* LiHgAsO4 [Cmcm]: r2SCAN heat of formation -1.33 eV/atom
* CdGa4Sb4S [R3m]: r2SCAN+rVV10 heat of formation -0.31 eV/atom
* Y4TiN5 [I4/mmm]: r2SCAN heat of formation -1.84 eV/atom
* Rb2Sn3O7 [Pnma]: r2SCAN heat of formation -1.85 eV/atom
* Ti3BeP2 [Pnma]: r2SCAN+rVV10 heat of formation -1.10 eV/atom
* AuAl [Pnma]: r2SCAN heat of formation -0.40 eV/atom [experimental value: AuAl (β): formation enthalpy -77.4 kJ/mol, or -0.401 eV/atom]
* LiRuSn4 [I4/mcm]: r2SCAN+rVV10 heat of formation -0.26 eV/atom
* fct FePt: r2SCAN heat of formation -0.34 eV/atom [experimental value: formation enthalpy -45.9 kJ/mol (give or take 0.02)]
* La2IrGe2 [C2/m]: r2SCAN heat of formation -0.95 eV/atom
* Ca2MgAg3 [P21/m]: r2SCAN heat of formation -0.27 eV/atom
* Sr3HgGa8(SeO3)16 [P1]: HSE06 heat of formation -1.28 eV/atom
* Nb2IrTe6 [P-31m]: r2SCAN+rVV10 heat of formation -0.34 eV/atom